Q: What does r²SCAN give for silver calcium gallium telluride (AgCa2GaTe4) (No. 121) (remark: doubtful)?
A: The orientationally averaged effective hole mass (harmonic average) is 1.669 m_0.

Task: estimate the LDA result for PuGa intermetallic (No. 123) (remark: not the ground state).
Answer: electronic density of states near the Fermi level (within about 0.2 eV) 1.915 states/eV per atom, average v_F 2.113 10⁵ m/s, electron spin polarization in an energy window around E_F 54.89 % and largest single-site spin moment (m_max) 4.562 Bohr magnetons

Task: estimate the r²SCAN result for BaAl4 (I4/mmm) (-0.75% biaxial strain in the (001) plane) (remark: without LO-TO splitting).
Answer: highest optical phonon frequency at Γ 330 cm-1

Q: What does PBEsol give for Mo3Pd5 intermetallic (No. 25)?
A: The V/N is 15 Å³/atom.

Task: estimate the r²SCAN result for silver aluminum sulfide (Ag3AlS4) (No. 7).
Answer: density ρ 4.526 g/cm^3, average nearest-neighbor distance 2.334 Å, lattice parameter along the a axis 6.865 Å, length of lattice vector b 8.004 Å, cell length c 6.758 Å and β (conventional cell) 108.9 °

Q: What does r²SCAN give for HfGe2SiO8 (No. 59)?
A: The conduction-band effective mass is 0.33 m_0.

Task: estimate the CHGNet 0.3.0 (machine-learned potential) result for strontium ruthenium iron oxide (SrRuFeO6) (No. 163).
Answer: V/N 14 Å³/atom

Q: What does r²SCAN give for PdNi2AuIn6 intermetallic (No. 6)?
A: The electronic density of states near the Fermi level (within about 0.2 eV) is 0.242 states/eV per atom.

Q: What does BEEF-vdW give for Pd2CuAl intermetallic (No. 225)?
A: The V/N is 14 Å³/atom.

Q: What does r²SCAN give for TaNb5Mo6 (Immm) (+3% biaxial strain in the (100) plane, other dimensions held)?
A: The electronic density of states near the Fermi level (within about 0.4 eV) is 0.765 states/eV per atom, the strain-induced change in total energy is 42.16 meV per atom and the average of the two in-plane principal stresses (tension taken as positive) is 12.94 GPa.

Task: estimate the HISS result for B2 CoGa (No. 221) (at 5 GPa).
Answer: V/N 11 Å³/atom
In experiments on CoGa (Pm-3m) at ambient pressure, the volume is 11.98 Å³/atom (diffraction).

Q: What does WC give for CoNiPt2 intermetallic (No. 25)?
A: The electronic density of states near the Fermi level (within about 0.4 eV) is 1.279 states/eV per atom, the electron spin polarization in an energy window around E_F is -39.96 % and the largest single-site spin moment (m_max) is 1.928 Bohr magnetons.

Q: What does PET-OMat-S (machine-learned potential) give for Fe7Cr6 intermetallic (No. 166)?
A: The V/N is 11 Å³/atom.

Task: estimate the SevenNet-l3i5 (machine-learned potential) result for CuZr intermetallic (No. 8) (-4.5% uniaxial strain along [001]).
Answer: strain-induced change in total energy 4.619 meV per atom and uniaxial normal stress (compression negative) -1.817 GPa

Task: estimate the r²SCAN result for Cd4HgTe2Se3 (No. 8).
Answer: V/N 32 Å³/atom

Task: estimate the optPBE-vdW result for rutile TiO2 (P42/mnm) (remark: doubtful).
Answer: conduction-band effective mass 0.86 m_0
Experiment gives TiO2 (anatase, I41/amd) an electron mass of 1 m_e (smallest effective mass, slightly oxygen-deficient).

Q: What does PBEsol give for Ru4Ag2CuNi5 intermetallic (No. 8) (Cm order with 22% unlike pairs)?
A: The magnetic moment per atom is 0.2 Bohr magnetons per atom.

Q: What does r²SCAN give for AlGaN2 (P3m1) (P3m1 order with 50% unlike pairs)?
A: The E − E(P3m1 order, 25% unlike pairs) is 0.634 meV per atom.

Q: What does GFN1-xTB (tight binding) give for WMoSSe3 (Pm) (-0.8% uniaxial strain along [010]) (remark: doubtful: it relaxed to a cell whose proportions differ from the given one's by over 8%)?
A: The conduction-band effective mass is 0.78 m_0.

Task: estimate the PET-OMat-S (machine-learned potential) result for CoPdCu4Zn6 intermetallic (No. 139).
Answer: polycrystalline shear modulus in the Voigt-Reuss-Hill approximation 32.91 GPa, Young's modulus (Voigt–Reuss–Hill average) 90.39 GPa, elastic stiffness constant C11 186.7 GPa, elastic stiffness constant C12 57.52 GPa, elastic stiffness constant C13 115.8 GPa and elastic stiffness constant C33 120.7 GPa

Q: What does PBEsol give for VNbMoMn (P42/mmc) (on the lattice of VWMoMn)?
A: The electronic density of states near the Fermi level (within about 0.2 eV) is 0.655 states/eV per atom and the largest single-site spin moment (m_max) is 0.000 Bohr magnetons.

Task: estimate the HSE06 result for Ba2Pt3CuSn4 (P-4m2) (at 1 GPa).
Answer: calculated band gap E_g 0.0 eV

Task: estimate the r²SCAN result for cubic perovskite BaNbO3 (Pm-3m) (at 6 GPa).
Answer: electronic density of states near the Fermi level (within about 0.2 eV) 0.241 states/eV per atom

Q: What does PBEsol give for LaSrO2Br (I4mm)?
A: The bulk modulus is 38 GPa.